Calculated properties

Formula & Space group & System & experiment & Method & Remark & Result \\
\hline
GePb$_{2}$O$_{6}$ & C2, no. 5 & - & - & GW (G₀W₀@PBE) & - & computed smallest direct gap 0.745 eV \\
Pb$_{2}$STe & C2, no. 5 & - & - & SevenNet-0 (machine-learned potential) & - & formation energy -0.47 eV per atom \\
L12 Ni$_{3}$Fe & - & +1.2% biaxial strain in the (001) plane & unstrained Ni3Fe (Pm-3m): volume = 11.14 Å³/atom (diffraction) & DFT (PBEsol) & - & volume 10.7 Å³ per atom \\
Sc2GaN3 & Immm & - & - & PET-OMat-S (machine-learned potential) & - & formation energy -1.28 eV per atom \\
NaSn$_{3}$ & Pm-3m, no. 221 & +2.4% uniaxial strain along [001], other dimensions held & - & DFT (PBEsol) & - & lowest optical phonon at the zone centre (negative if imaginary) 21.56 cm⁻¹ \\
InGa$_{2}$AlSe$_{6}$ & R3, no. 146 & +2.4% biaxial strain in the (0001) plane & - & DFT (PBEsol) & doubtful & density of states within about 0.2 eV of the Fermi level 0.018 states/eV per atom \\
GaIn$_{3}$N$_{4}$ & P3m1, no. 156 & +3.6% shear strain between [11-20] and [0001] & - & PET-MAD-S 1.6 (machine-learned potential) & - & energy relative to the unstrained cell 3.166 meV/atom; shear stress 1.914 GPa \\
TiZrS4 & P3m1 & -0.75% uniaxial strain along [11-20] & - & GW (G₀W₀@PBE) & - & computed smallest direct gap 1.444 eV \\
Cu & Fm-3m, no. 225 & - & shear modulus = 48 GPa (bulk), Young's modulus = 120 GPa (293 K, soft), Poisson's ratio = 0.33 (polycrystal, cast), longitudinal speed of sound = 4.76 km/s (polycrystal, 295 K) & PBE+D3 & - & density of states within about 0.2 eV of the Fermi level 0.298 states/eV per atom; mean Fermi velocity 10.94 10⁵ m/s; shear modulus (Hill average) 63.87 GPa; Young's modulus (Hill average) 169.6 GPa; Poisson's ratio (Hill average) 0.328; longitudinal speed of sound in a polycrystal 5.206 km/s \\
Cs$_{2}$NaAuCl$_{6}$ & I4/mmm, no. 139 & +1.2% biaxial strain in the (110) plane & - & PBE+D3(BJ) & - & mean electron effective mass 1.55 electron masses \\
WMoSe$_{4}$ & - & sheet & - & HSE06 hybrid DFT & - & ionization potential 5.61 eV \\
TaSiC$_{2}$ & P6$_{3}$mc, no. 186 & +3.6% biaxial strain in the (0001) plane & - & LAK & - & density of states within about 0.2 eV of the Fermi level 0.287 states/eV per atom \\
cubic perovskite SrSnO$_{3}$ & - & -2% uniaxial strain along [111] & unstrained SrSnO3 (Pnma): volume = 13.13 Å³/atom (diffraction) & PET-OMat-S+D3(BJ) (machine-learned potential) & - & volume 13.5 Å³ per atom \\
MoCoSi & F-43m & - & - & r2SCAN meta-GGA & - & net magnetic moment 0.30 μB per atom \\
Sc2PbTiO6 & P4/mmm & on the lattice of Sc2PbHfO6 & - & DFT (PBE) & doubtful & hole mass (harmonic mean over directions) 0.975 m_e \\
TaNb$_{3}$Se$_{8}$ & P2/m, no. 10 & +0.75% uniaxial strain along [100] & - & DFT (PBEsol) & - & volume 21.3 Å³ per atom \\